Within PET-MAD-S 1.6+D3(BJ) (machine-learned potential), CH$_3$BrClF [Pnma] is found to have a wavenumber of the lowest-lying optical phonon at the Brillouin zone centre (negative if imaginary) of 29.11 cm⁻¹.
cubic potassium zinc fluoride (+1.2% isotropic strain within the (110) plane) was studied in GGA-PBEsol, where its static dielectric constant equals 10.1. When unstrained KZnF3 (Pm-3m) is measured, the static permittivity is 8.6 (single crystal, infrared reflectivity at room temperature).
monoclinic BaBiO3 [C2/m] was studied in SCAN+rVV10, where its computed E$_g$ (direct) equals 1.396 eV.
Within HSE, Ga$_3$BN$_3$P [Cm] (remark: doubtful) is found to have a computed electronic band gap of 0.51 eV.
Sb2S3 [P21/m] was studied in DFT-LDA, where its computed electronic band gap equals 0.74 eV. Experimentally, Sb2S3 (orthorhombic) has a band gap of 1.7 eV (0 K, approximate).
Within vdW-DF-cx, silicon tetrafluoride [I$\bar{4}$3m] is found to have a computed electronic band gap of 7.85 eV.
Ba$_2$CaRuSe$_6$ [I4/m] was studied in HSE (remark: doubtful), where its computed E$_g$ (direct) equals 1.289 eV.
Bi2S3 [Pccn] (+2.4% biaxial strain in the (001) plane) was studied in HSE, where its computed electronic band gap equals 2.51 eV. As measured, unstrained Bi2S3 (orthorhombic, Pnma) has a band gap of 1.3 eV.
Y$_3$Pd$_2$Al$_7$ [R$\bar{3}$m] (under uniaxial strain of +2% in the [0001] direction) was studied in r²SCAN, where its average strain perpendicular to the loading direction equals -0.476 %.
Cu2ZnSnSeTe3 [Ama2] was studied in PET-OMat-S (machine-learned potential), where its compression modulus equals 47 GPa.
Within HSE, CoPd2 [C2/m] (spins ferromagnetic) is found to have a DOS near E$_F$ (about ±0.2 eV) of 0.305 states/eV per atom, a spin polarization P close to the Fermi level of -31.98 % and a largest single-site spin moment (m$_{max}$) of 2.482 μB.
3R-tantalum disulfide (+0.5% isotropic strain within the (0001) plane) was studied in DFT-LDA, where its DOS near E$_F$ (about ±0.2 eV) equals 0.773 states/eV per atom, its average v$_F$ equals 2.811 10⁵ m/s, its energy relative to the unstrained structure equals 0.839 meV atom⁻¹ and its average in-plane normal stress (+ tensile, − compressive) equals 1.386 GPa.